At the HSE06+D3 level, a sheet of ordered In0.25Ga0.75Se (P2/m) (1 layer thick) shows a calculated Eg^dir of 2.741 eV.
At the HSE06 level, the (010) surface of GaO (Immm) (9.9 Å film) shows a calculated E_gap of 3.15 eV.
According to r2SCAN+D3(BJ), ZnInPS (11-20) (R3m) (d_slab = 4.0 Å) has an IP of 5.91 eV.
According to r2SCAN+SOC, substitutional Si on the As site (Si_As) (site 2 of 2) in In6PAs2Sb3 (P3m1) (1-in-6 replacement) (remark: doubtful: it includes the strain energy of another functional's geometry) has a ΔE_sub of 1.48 eV.
At the LC-ωPBE level, P substituting for O (site 2 of 3) in Sr2SnO4 (P42/ncm) (1 in 16) shows a calculated highest occupied to lowest unoccupied eigenvalue gap of 5.971 eV, a total spin magnetic moment of the cell of 1 μB and a largest atomic spin magnetic moment of 0.545 μB.
According to RS-DDH, Sc substituting for Sr (6-fold site) in Sr3V2O8 (R-3m) (1 in 12) has a calculated maximum bandgap in the neighbourhood of the Fermi energy of 3.595 eV, a total spin magnetic moment of the cell of 1 μB and a largest atomic spin magnetic moment of 0.146 μB. In experiments on undoped Sr3V2O8 (R-3m), the band gap is 3.75 eV (powder, UV-vis diffuse reflectance).
According to r²SCAN, substitutional Ge on the Ga site (Ge_Ga) (next to 3 As and 1 P) in Ga2AlPAs2 (C2) (1-in-12 replacement) has a unit cell dimension a of 5.626 angstrom, a length of lattice vector b of 16.75 angstrom, a unit-cell parameter c of 5.616 angstrom, a ⟨d⟩ from the doped site to its 4 NNs of 2.462 angstrom and a change in average atomic volume of 0.559 %.
At the PET-OMAD-S (machine-learned potential) level, YHf2N3 (P-3m1) (remark: without LO-TO splitting) shows a highest phonon wavenumber at q = 0 (without LO–TO splitting) of 551 cm-1.
According to r²SCAN, CoAsS (010) (Pmn2_1) (d_slab = 4.5 Å) has a calculated E_gap of 0.00 eV. Measurements on bulk CoAsS (cobaltite, Pca21) find a band gap of 0.5 eV.
At the r2SCAN+D3(BJ)-ATM level, Ba2RuO2Se2 (010) (C2/m) (d_slab = 10.0 Å) shows a largest atomic spin magnetic moment of 1.312 μB.
According to r²SCAN, the (111) surface of Mg8SiSn3 (Pm-3m) (11.5 Å film) has a γ_surf of 0.54 J m-2.
According to LDA, the (001) surface of Li2O (P42/mnm) (13.8 Å film) has a calculated E_gap of 3.17 eV. Experiment gives bulk Li2O (Fm-3m) a band gap of 8.0 eV.
At the SCAN+rVV10 level, a neutral Ga interstitial (Ga_i) in InGa5Sb6 (R3) (24-atom cell, chemical potentials of the pure elements) (remark: doubtful: it includes the strain energy of another functional's geometry) shows a defect formation energy of 1.40 eV.
According to r²SCAN, substitutional Zn on the Al site (Zn_Al) (5-fold site) in La2Ag2Al3 (C2/m) (1-in-12 replacement) has a unit cell dimension a of 10.94 angstrom, a length of lattice vector b of 4.618 angstrom, a unit-cell parameter c of 6.857 angstrom, a ⟨d⟩ from the doped site to its 5 NNs of 2.716 angstrom and a change in average atomic volume of -0.247 %.
At the PBEsol level, Sn4GeC3 (P-43m) shows a V/N of 18.7 Å³ per atom.
According to r²SCAN, MgSc2Pt2 (100) (P4/mbm) (d_slab = 3.7 Å) has a γ_surf of 1.55 J m-2.